Computed values

Formula  Symmetry  System  Functional  Remark  Result  measured
SrNiSi (strontium nickel silicide)  P6₃/mmc  -  DFT (r2SCAN)  -  magnetic moment 0.00 μB per atom  -
RuC₃O₃Br₂  C2/m  -  r2SCAN+rVV10  -  formation energy from the elements -0.76 eV per atom  -
Cd₃Sc₂Si₃O₁₂  Ia3̄d  -  a learned potential, on a structure that the potential relaxed and DFT didn't  -  equilibrium volume V0 from ML force field relaxation only (no DFT relaxation) 11.17 Å³/atom; MLIP formation energy (MLIP-relaxed structure, no DFT relaxation) -2.879 eV per atom; MLIP energy above competing phases (MLIP-relaxed structure, no DFT relaxation) -11 meV per atom  -
NdSnSb₂ (neodymium tin antimonide)  Cmcm  nonmagnetic calculation  r2SCAN+rVV10  -  ρ 6.79 g/cm³; density of states at the Fermi level 0.403 per eV per atom  -
BaGeO2Te  Pma2  -  r2SCAN+rVV10  -  theoretical bandgap energy 1.78 eV  -
CoBO3  R-3c  -  r2SCAN+U  -  magnetic moment 0.00 μB per atom  -
Gd-Ni-Ir compound GdNiIr₄  P6̄m2  -  DFT (r2SCAN)  -  maximum local moment m_max 7.03 μ_B; magnetization 0.81 T; absolute DOS spin polarization at EF 3 %; energy by which FM order is favored over the best competing order 2 meV per magnetic atom  -
EuTcH₈ (europium technetium hydride)  I4mm  -  hybrid DFT (HSE06)  -  mean atomic volume 9.6 Å³/atom  -
Zr-Sn-Bi compound Zr₅SnBi₂  C2/m  -  DFT (PBE)  -  mean atomic volume 23.6 Å³/atom  -
Ba₃Si₂B₆O₁₆  P1̄  -  DFT (r2SCAN)  -  formation energy from the elements -2.97 eV per atom  -
CaTc₂Si₂ (calcium technetium silicide)  I4/mmm  -  DFT (PBEsol)  -  ρ 5.72 g/cm³; density of states at the Fermi level 0.70 per eV per atom  -
La₂Ni₂I (lanthanum nickel iodide)  C2/m  -  DFT (r2SCAN)  -  formation energy from the elements -0.78 eV per atom  -
Rb₂NiMnBr₆ (rubidium nickel manganese bromide)  Fm3̄m  -  r2SCAN+U+rVV10  -  ρ 4.47 g/cm³; energy above the convex hull of competing phases 35 meV per atom  -
Cs₅Co₃O₈ (cesium cobalt oxide)  P1  -  a learned potential, on a structure that the potential relaxed and DFT didn't  -  equilibrium volume V0 from ML force field relaxation only (no DFT relaxation) 20.45 Å³/atom; MLIP formation energy (MLIP-relaxed structure, no DFT relaxation) -1.348 eV per atom; MLIP energy above competing phases (MLIP-relaxed structure, no DFT relaxation) 91 meV per atom  -
BaEr₂CoO₅ (barium erbium cobalt oxide)  Immm  -  r2SCAN+U  4f levels left out  theoretical lowest direct bandgap 2.42 eV  -
Rb₂BaCaBr₆ (rubidium barium calcium bromide)  P2₁/c  -  r2SCAN+rVV10  -  mean atomic volume 37.6 Å³/atom  -
CsScSnO₄ (cesium scandium tin oxide)  C2/m  -  DFT (r2SCAN)  -  K0 69 GPa  -
Na₇Fe₃O₁₀ (sodium iron oxide)  C2/m  -  r2SCAN+U  -  ρ 3.71 g/cm³  -
Li₅TaS₄Cl₂  Amm2  -  hybrid DFT (HSE06)  -  mean atomic volume 19.9 Å³/atom  -
MgPH₂Cl  Pmm2  -  DFT (r2SCAN)  -  theoretical bandgap energy 3.86 eV  -
CsIO4  I41/amd  -  DFT (r2SCAN)  -  magnetic moment 0.00 μB per atom  -
Al₂SnO₄ (aluminum tin oxide)  Ama2  -  hybrid DFT (HSE06)  -  theoretical bandgap energy 4.68 eV  -
bismuth oxide fluoride  R3̄m  -  DFT (PBE)  -  mean atomic volume 16.1 Å³/atom  BiOF (P4/nmm): volume 14.66 Å³/atom (diffraction)
Ti-Co-Be compound TiCoBe₃  P4/mmm  -  DFT (r2SCAN)  -  magnetic moment 0.00 μB per atom  -